First-principles data

hybrid DFT (HSE06) run on CaSiB2O6 (P1) finished: calculated min. direct gap = 7.10 eV, ρ = 3.09 g/cm³, energy relative to competing phases = 90 meV/atom
hybrid DFT (HSE06) run on CsBiCl6 (R-3) finished: calculated min. direct gap = 2.07 eV
hybrid DFT (HSE06) run on Cs2LiCo(CN)6 (Fm-3m) finished: calculated min. direct gap = 6.84 eV
r2SCAN+rVV10 run on CsNbCl6 (R-3) finished: calculated min. direct gap = 2.60 eV
hybrid DFT (HSE06) run on PbBiO2I (C2/m) finished: calculated min. direct gap = 3.09 eV
DFT (r2SCAN) run on α-stannous selenide finished: calculated min. direct gap = 0.66 eV [lab value: smallest direct gap = 1.3 eV]
DFT (r2SCAN) run on NaHfI5 (Fddd) finished: calculated min. direct gap = 2.38 eV
DFT (r2SCAN) run on O'3-sodium nickel dioxide (C2/m) finished: calculated min. direct gap = 0.63 eV
hybrid DFT (HSE06) run on RbTlTe2 (I-4) finished: calculated min. direct gap = 0.80 eV
hybrid DFT (HSE06) run on Na4SrAs2 (R-3m) finished: calculated min. direct gap = 1.16 eV
DFT (r2SCAN) run on Cd3MnSe4 (Pmn2_1) finished: calculated min. direct gap = 1.27 eV
DFT (r2SCAN) run on ZnFe2Se4 (I-4) finished: calculated min. direct gap = 1.06 eV
hybrid DFT (HSE06) run on Sb2O2S (Pmmn) finished: calculated min. direct gap = 3.54 eV
hybrid DFT (HSE06) run on NaAuF2 (R-3m) finished: calculated min. direct gap = 4.08 eV
hybrid DFT (HSE06) run on BaLu2ZnO5 (Imm2) finished: calculated min. direct gap = 4.57 eV
DFT-PBE run on shortite Na2Ca2(CO3)3 finished: calculated min. direct gap = 4.80 eV [lab value: optical gap = 6.05 eV (powder, UV cutoff edge in diffuse reflectance)]
r2SCAN+rVV10 run on BaSn2O2(OH)2 (P2_1/m) finished: calculated min. direct gap = 2.45 eV
HSEsol run on Rb3BAs2 (C2/c) finished: calculated min. direct gap = 2.36 eV, ρ = 3.43 g/cm³, energy relative to competing phases = -9 meV/atom [lab value: density = 3.334 g/cm³ (monoclinic, single crystal, X-ray density)]
hybrid DFT (HSE06) run on dirubidium peroxide (Cmce) finished: calculated min. direct gap = 3.65 eV
hybrid DFT (HSE06) run on AcThTaO6 (Cmc2_1) finished: calculated min. direct gap = 4.58 eV
hybrid DFT (HSE06) run on Au3Mo3Se7I7 (R3) finished: calculated min. direct gap = 2.78 eV
hybrid DFT (HSE06) run on KMnHO (Cc) finished: calculated min. direct gap = 3.36 eV
hybrid DFT (HSE06) run on CsTeClF6 (R3m) finished: calculated min. direct gap = 1.73 eV
r2SCAN+U run on uranous oxide (Pnma) finished: calculated min. direct gap = 1.58 eV [lab value: UO2 (fluorite, Fm-3m): band gap = 2.0 eV]
DFT-PBE run on K3VSe4 (Cmc2_1), NM calculation finished: calculated min. direct gap = 1.14 eV
hybrid DFT (HSE06) run on ThZnAs2 (P3m1) finished: calculated min. direct gap = 1.44 eV
r2SCAN+rVV10 run on MgTiBr6 (R-3) finished: calculated min. direct gap = 1.49 eV
hybrid DFT (HSE06) run on BaSe2 (I4/mcm) finished: calculated min. direct gap = 2.37 eV, ρ = 5.17 g/cm³, energy relative to competing phases = 18 meV/atom [lab value: BaSe2 (ThC2 type, C2/c): density = 4.94 g/cm³ (X-ray diffraction)]
hybrid DFT (HSE06) run on Li2Mn4Se5 (I-4) finished: calculated min. direct gap = 3.26 eV
hybrid DFT (HSE06) run on Bi2Ge7Te10 (R3m) finished: calculated min. direct gap = 0.28 eV
DFT (r2SCAN) run on LiAlTcO4 (Imm2) finished: calculated min. direct gap = 1.29 eV
hybrid DFT (HSE06) run on SrBrCl (Pnma) finished: calculated min. direct gap = 6.14 eV